Simulation summary

In3Ga2AlN6 (space group P3m1) by AM05 -> calculated largest energy gap near the Fermi level 0.380 eV, calculated gap between the highest occupied and lowest unoccupied levels 0.380 eV
trigonal ordered Mg0.5Zn0.5Se (space group P3m1, trigonal), neutral H interstitial defect (H_i), 36-atom host supercell by HSE06 (remark: doubtful) -> calculated largest energy gap near the Fermi level 1.570 eV
orthorhombic BZO (space group Cmmm, orthorhombic), +0.8% biaxial strain in the (110) plane by HSE06@PBE -> calculated largest energy gap near the Fermi level 4.900 eV, calculated gap between the highest occupied and lowest unoccupied levels 4.900 eV; vs measured: unstrained BaZrO3 (cubic perovskite, Pm-3m): band gap = 5.3 eV
monoclinic ordered Sn0.125Si0.875C (space group Pm, monoclinic) by r2SCAN -> calculated largest energy gap near the Fermi level 1.844 eV, calculated gap between the highest occupied and lowest unoccupied levels 1.844 eV
orthorhombic ordered Hf0.5Ti0.5O2 (space group Pmc21, orthorhombic), neutral interstitial Hf (Hf_i), 24-atom host supercell by LDA+U -> calculated largest energy gap near the Fermi level 2.619 eV, calculated gap between the highest occupied and lowest unoccupied levels 0.462 eV; vs measured: Hf0.5Ti0.5O2 (orthorhombic, Pbcn): optical gap = 3.42 eV (film, as deposited, indirect allowed transition, XPS Hf:Ti 0.48:0.52, optical absorption)
monoclinic ordered Si0.875Ge0.125 (space group Cm, monoclinic) by PBE0@PBE -> calculated largest energy gap near the Fermi level 1.586 eV, calculated gap between the highest occupied and lowest unoccupied levels 1.586 eV
trigonal Mo3WSe4Te4 (space group P3m1, trigonal), neutral missing Te atom (VTe) (site 3 of 4), 36-atom host supercell by HSE06@PBE -> calculated largest energy gap near the Fermi level 0.538 eV, calculated gap between the highest occupied and lowest unoccupied levels 0.538 eV
trigonal sulphur (space group P3121, trigonal), substitutional Sb (SbS), 1/27 substitution by LDA -> calculated largest energy gap near the Fermi level 1.022 eV, calculated gap between the highest occupied and lowest unoccupied levels 0.443 eV; vs measured: undoped S (Fddd): band gap = 2.5 eV
cubic aluminium fluoride by HSE06@PBE -> calculated largest energy gap near the Fermi level 9.770 eV, calculated gap between the highest occupied and lowest unoccupied levels 9.770 eV; vs measured: AlF3 (R-3c): band gap = 11.0 eV (approximate value)
trigonal ordered Mg0.25Zn0.75O (space group P3m1, trigonal), N incorporated on the O sublattice (NO) (site 4 of 4), dopant: N, 6.25% by revPBE+D3(BJ) -> calculated largest energy gap near the Fermi level 1.129 eV, calculated gap between the highest occupied and lowest unoccupied levels 0.000 eV; vs measured: Mg0.25Zn0.75O (alloy, P63mc): band gap = 3.83 eV (film, optical absorption)
WMoO6 (space group P4mm) by HSE06 -> calculated largest energy gap near the Fermi level 1.216 eV, calculated gap between the highest occupied and lowest unoccupied levels 1.216 eV
GeCrTe3, neutral missing Te atom (VTe) in a sheet, 30-atom host supercell by HSE06 (remark: doubtful) -> calculated largest energy gap near the Fermi level 0.389 eV, calculated gap between the highest occupied and lowest unoccupied levels 0.389 eV
hexagonal lithium cesium sulfate (space group P63, hexagonal) by HSE06@PBE -> calculated largest energy gap near the Fermi level 7.159 eV, calculated gap between the highest occupied and lowest unoccupied levels 7.159 eV
orthorhombic tridymite (SiO2) (space group C2221) by vdW-DF-C09 -> calculated largest energy gap near the Fermi level 5.753 eV, calculated gap between the highest occupied and lowest unoccupied levels 5.753 eV; vs measured: SiO2 (amorphous): band gap = 8.9 eV (approximate)
cubic ordered CdTe0.25S0.75 (space group P-43m, cubic), Br incorporated on the S sublattice (BrS), 1/12 substitution by PBE -> calculated largest energy gap near the Fermi level 0.690 eV, calculated gap between the highest occupied and lowest unoccupied levels 0.000 eV
cubic boron antimonide (space group F-43m, cubic), neutral Cu interstitial defect (Cu_i), 32-atom host supercell by PBE -> calculated largest energy gap near the Fermi level 0.701 eV, calculated gap between the highest occupied and lowest unoccupied levels 0.000 eV